PET-OMat-S (machine-learned potential) gives Ti$_{6}$GaSi (Pm$\bar{3}$) a volume per atom of 15.9 Å3/atom. HSE predicts that Ti$_{2}$Pd$_{2}$Cu$_{2}$InAl (P$\bar{4}$m2) has a volume per atom of 15.0 Å3/atom. rev-vdW-DF2 gives HgTlAlSeTe3 (P1) a volume per atom of 33.3 Å3/atom. GGA-PBEsol gives titanite-type CaGe2O5 (C2/c) (-2% uniaxial strain along [010]) a volume per atom of 11.3 Å3/atom. As measured, unstrained CaGe2O5 (P1) has a volume of 11.28 Å³/atom (diffraction). r²SCAN gives CoPdNi$_{2}$In (P3m1) a volume per atom of 14.6 Å3/atom. HSE gives C38-type manganese aluminum germanide (+2% equibiaxial strain in (110)) (remark: doubtful) a volume per atom of 17.0 Å3/atom. Measurements on unstrained MnAlGe (P4/nmm) find a volume of 15.15 Å³/atom (diffraction). r²SCAN predicts that Ga$_{5}$Al$_{2}$P$_{3}$Sb$_{4}$ (R3m) (+1.5% equibiaxial strain in (0001)) has a volume per atom of 25.7 Å3/atom. Stillinger-Weber (force field) predicts that HgZn$_{3}$Te$_{4}$ (Amm2) has a volume per atom of 29.6 Å3/atom.